Task: estimate the PBE+D3 result for SbSeBr (Pnma).
Answer: atomic volume 29.8 Å³ per atom

Task: estimate the GFN1-xTB (tight binding) result for orthorhombic MoW3Se8 (Imm2) (uniaxial strain ε = -3% along [001]) (remark: doubtful).
Answer: electron band mass 0.98 m₀

Task: estimate the DFT (r2SCAN) result for Ruddlesden-Popper strontium orthotitanate (at 2 GPa).
Answer: dilatation ΔV/V -1.381 %

Q: What does PBE+D3(BJ) give for hexagonal WMo2NbS8 (P-6m2)?
A: The calculated energy band gap is 0.00 eV.

Q: What does DFT (PBEsol) give for monoclinic FeLiS2 (C2/m) ((001) biaxial strain, ε = +3%)?
A: The atomic volume is 14.3 Å³ per atom.

Q: What does DFT (PBE) give for trigonal Sn7Si5 (P3m1)?
A: The electronic density of states near the Fermi level (within about 0.4 eV) is 0.134 states/eV per atom.

Q: What does WC give for tetragonal PdCo2Fe (P4mm)?
A: The net spin moment is 1.63 μ_B/atom.

Q: What does DFT (PBE) give for trigonal Hg2SSe (P3m1) (using the Cd2SSe cell parameters)?
A: The mean nearest-neighbour (NN) spacing is 2.594 angstrom and the average nearest-neighbor distance at the 4-coordinate Hg site is 2.621 angstrom.

Q: What does MACE-MPA-0 (machine-learned potential) give for trigonal Mo2Zr3HfN6 (P-3m1)?
A: The E_f is -0.99 eV/atom.

Q: What does GFN1-xTB (tight binding) give for cubic Ga4PN3 (P-43m) ((111) biaxial strain, ε = +1%)?
A: The strain-induced change in total energy is 1.643 meV atom⁻¹ and the avg. in-plane stress (+ = tension) is 1.729 GPa.

Measurements on IrAs3 (Im-3) find a volume of 18.97 Å³/atom (diffraction).
Task: estimate the DFT (r2SCAN) result for skutterudite iridium triarsenide.
Answer: atomic volume 19.3 Å³ per atom

Q: What does DFT (LDA) give for rhombohedral Bi2AlGa (R3m) (remark: doubtful: it includes the strain energy of another functional's geometry)?
A: The E_f is 0.07 eV/atom.

Task: estimate the PET-OMat-S (machine-learned potential) result for orthorhombic NbTa2CN2 (Imm2).
Answer: minimum optical phonon frequency ω_min at the Γ point (imaginary modes negative) 144.0 cm-1

Q: What does DFT (PBEsol) give for rhombohedral AlGa2InO6 (R3) (uniaxial strain ε = -3% along [0001])?
A: The atomic volume is 9.9 Å³ per atom.

Q: What does rev-vdW-DF2 give for monoclinic GeHf5N8 (Pm) (remark: doubtful)?
A: The electron band mass is 0.44 m₀.

Task: estimate the PBE+D3(BJ) result for hexagonal ReWS4 (P-6m2) (at 2 GPa).
Answer: calculated energy band gap 0.00 eV

Q: What does SevenNet-0 (machine-learned potential) give for monoclinic Li7AgO4 (Cm) (remark: without LO-TO splitting)?
A: The highest Γ-point phonon frequency is 607 cm-1.

Q: What does DFT (PBEsol) give for cubic InLi3 (Fm-3m) (using the Li3Hg cell parameters)?
A: The electronic density of states near the Fermi level (within about 0.2 eV) is 0.381 states/eV per atom, the average Fermi velocity is 8.682 10⁵ m/s, the isotropic shear modulus μ (Hill approximation) is 17.77 GPa, the VRH-averaged elastic modulus E is 45.19 GPa, the c11 is 42.87 GPa and the c12 is 28.05 GPa.

Task: estimate the CHGNet 0.3.0+D3(BJ) (machine-learned potential) result for cubic CsPbBr3 (Pm-3m) (+1.5% shear strain between [110] and [001]).
Answer: strain-induced change in total energy 0.024 meV atom⁻¹ and shear stress component 0.014 GPa

Task: estimate the DFT (PBEsol) result for tetragonal GaAlP2 (P-4m2) (P-4m2-ordered, unlike-pair fraction 22%).
Answer: E_f -0.49 eV/atom

Task: estimate the DFT (PBE) result for cubic W2CsO6 (Fd-3m) ((001) biaxial strain, ε = +1%).
Answer: ρ_calc 6.883 g/cm³, mean nearest-neighbour (NN) spacing 2.098 angstrom, shortest Cs–neighbor distance in the first coordination shell 3.273 angstrom, distance from Cs to its farthest first-shell neighbor 3.335 angstrom and perpendicular strain ε_⊥ along the (001) normal -0.727 %

Q: What does EAM (force field) give for trigonal Cu3TaTi2 (P3m1) (at 10 GPa)?
A: The atomic volume is 13.9 Å³ per atom.

Q: What does PET-MAD-S 1.6 (machine-learned potential) give for orthorhombic PtTaSi2 (Pmn21)?
A: The atomic volume is 15.8 Å³ per atom.

Task: estimate the GFN1-xTB (tight binding) result for monoclinic Mo3VS6Se2 (Pm) (remark: doubtful: it relaxed to a cell whose proportions differ from the given one's by over 8%).
Answer: electronic density of states near the Fermi level (within about 0.4 eV) 0.473 states/eV per atom, isotropic shear modulus μ (Hill approximation) 19.38 GPa, VRH-averaged elastic modulus E 51.23 GPa and Poisson's ratio from the Hill-averaged bulk and shear moduli 0.321

Task: estimate the hybrid DFT (HSE06) result for an isolated sheet of WSSe (+1.5% uniaxial strain along the shortest lattice vector) (remark: doubtful).
Answer: E_vac − E_CBM 3.21 eV

As measured, CuS (P63/mmc) has a formation enthalpy of -53.1 kJ/mol (298 K).
Task: estimate the r2SCAN+D3(BJ) result for CuS (F-43m).
Answer: E_f -0.31 eV/atom

Task: estimate the DFT (LDA) result for LiNO3 (R-3c).
Answer: electron band mass 4.04 m₀

Task: estimate the Stillinger-Weber (force field) result for orthorhombic Cd4SSe2Te (Pmm2) (uniaxial strain ε = +1% along [010]).
Answer: strain-induced change in total energy 0.615 meV atom⁻¹ and applied uniaxial stress (σ > 0 for tension) 0.695 GPa

Q: What does rev-vdW-DF2 give for orthorhombic BiGaPt2 (Pmmn) ((001) biaxial strain, ε = -1%)?
A: The atomic volume is 20.4 Å³ per atom.

Q: What does PBE+D3 give for tetragonal Cd2MgSe3 (I-4m2)?
A: The calculated direct gap E_g,dir is 1.107 eV.

Q: What does DFT (PBEsol) give for Ge11Si (Cm) (+1% biaxial strain in the (010) plane, other dimensions held)?
A: The strain-induced change in total energy is 2.302 meV atom⁻¹ and the avg. in-plane stress (+ = tension) is 1.589 GPa.

When NbS2Cl2 (C2/m) is measured, a = 6.278, b = 11.091, c = 6.693 Å (crystal structure determination, on the paper's own axes). When unstrained NbS2Cl2 (monoclinic, C2/m) is measured, the density is 3.45 g/cm³ (X-ray density).
Task: estimate the r2SCAN+D3(BJ) result for monoclinic NbS2Cl2 (C2/m) (uniaxial strain ε = -0.8% along [100]).
Answer: unit-cell parameter a 6.198 angstrom, lattice parameter b 11.12 angstrom, c 6.629 angstrom, ρ_calc 3.542 g/cm³, mean nearest-neighbour (NN) spacing 2.320 angstrom and shortest S–neighbor distance in the first coordination shell 2.000 angstrom